Formula, Symmetry, System, Functional, Remark, Result, measured
CaCN2, R-3m, external pressure of 20 GPa, PBEsol, without LO-TO splitting, ω_max(Γ) 2197 cm⁻¹, "CaCN2 (R-3m) at ambient pressure: highest zone-centre phonon 2031 cm⁻¹ (powder, IR absorption)"
NiRu2Al, F-43m, -, LDA, -, mean atomic volume 12.6 Å³/atom, -
ullmannite-type PdSbS, P2_13, -, LDA, -, average DOS within approximately ±0.4 eV of the Fermi level 0.402 states/eV per atom, -
CaZn3O4, P-43m, -, PBE+D3(BJ), -, mean atomic volume 13.2 Å³/atom, -
TiNbMoAl5, P4/mmm, -, revPBE+SOC, -, average DOS within approximately ±0.2 eV of the Fermi level 0.570 states/eV per atom, -
Mg2PI, R-3m, -, PET-OMat-S+D3(BJ) (machine-learned potential), -, bulk modulus K 48 GPa, -
KLiTe, P4/nmm, -, PBEsol, without LO-TO splitting, ω_max(Γ) 334 cm⁻¹, -
TaP, P-6m2, -, PBE, -, E_f -1.00 eV atom⁻¹, -
InAlP2, P-4m2, +0.8% uniaxial strain along [110], GFN1-xTB (tight binding), -, mean atomic volume 23.8 Å³/atom, -
MoRuNiAl, P4mm, -, PBEsol, -, "crystal density 8.985 g/cm³; average nearest-neighbour interatomic distance 2.537 angstrom; a-axis lattice constant 2.804 angstrom; length of lattice vector c 6.644 angstrom; ⟨dNN⟩ (Mo site, 14-fold coordination) 2.796 angstrom", -
RbYS2, R-3m, -, GW (G0W0 from PBEsol), -, calculated E_gap 3.66 eV, "RbYS2 (R-3m): band gap 4.04 eV (doped, band edge in photoluminescence excitation)"
Mg3NF3, Pm-3m, under biaxial strain of -1.2% in the (111) plane, HSE06@PBE, -, calculated E_gap 5.34 eV, -
Be, P63/mmc, at 3 GPa, PBEsol, -, mean atomic volume 7.7 Å³/atom, Be (P63/mmc) at ambient pressure: volume 8.11 Å³/atom (diffraction)
GaAl2P2As, P3m1, under biaxial strain of +1% in the (0001) plane, GLLB-SC, -, harmonic average of the effective mass of holes over crystal directions 0.307 m₀, -
GePdSi, P4/nmm, -, MACE-MPA-0 (machine-learned potential), -, mean atomic volume 16.7 Å³/atom, -
L12 TiIr3, Pm-3m, -, r2SCAN, -, average DOS within approximately ±0.2 eV of the Fermi level 0.648 states/eV per atom; ⟨vF⟩ 4.949 10⁵ m/s, -
TiTaRu2, P4/mmm, -, LAK, -, average DOS within approximately ±0.2 eV of the Fermi level 0.633 states/eV per atom; ⟨vF⟩ 3.306 10⁵ m/s, -
ε-TiH2, -, under +3.38% shear between [001] and [110], PBEsol, -, average nearest-neighbour interatomic distance 1.889 angstrom; d_min(Ti–first shell) 1.889 angstrom; distance from Ti to its farthest first-shell neighbor 1.903 angstrom, -
WTaN2, P3m1, -, r2SCAN, -, "crystal density 13.16 g/cm³; average nearest-neighbour interatomic distance 1.963 angstrom; a-axis lattice constant 3.048 angstrom; length of lattice vector c 6.158 angstrom; ⟨dNN⟩ (Ta site, 4-fold coordination) 2.046 angstrom", -
Zn2STe, P3m1, under biaxial strain of -2% in the (0001) plane, Stillinger-Weber (force field), -, ΔE vs. the undeformed cell 13.70 meV atom⁻¹; mean biaxial stress (tension positive) -4.711 GPa, -
Sr2H2BrCl, P4mm, -, PET-OMAD-S (machine-learned potential), -, bulk modulus K 37 GPa, -
zinc-blende AlAs, F-43m, "-3.6% uniaxial deformation along [110], cell otherwise fixed", HSE06, -, calculated E_gap 1.81 eV, "unstrained AlAs (zincblende, F-43m): band gap 2.23 eV (0 K)"
InBNP, P3m1, -, PET-OMAD-S (machine-learned potential), without LO-TO splitting, ω_max(Γ) 898 cm⁻¹, -
TiMo2, I4/mmm, -, r2SCAN, -, average DOS within approximately ±0.2 eV of the Fermi level 0.755 states/eV per atom; ⟨vF⟩ 4.941 10⁵ m/s; Voigt–Reuss–Hill shear modulus 90.19 GPa; isotropic Young's modulus in the Voigt–Reuss–Hill (VRH) scheme 235.6 GPa; c11 405.1 GPa; c12 96.87 GPa, -